pentahydroborite (CaB2O(OH)6·2H2O): calculated and measured properties

Density: calculated: r2SCAN+rVV10 2.11 g/cm³ | measured: 2.03 g/cm³ (pentahydroborite, measured specific gravity); 2 g/cm³ (pentahydroborite)
Volume: calculated: r2SCAN+rVV10 7.73 Å³/atom | measured: 8.07 Å³/atom (diffraction)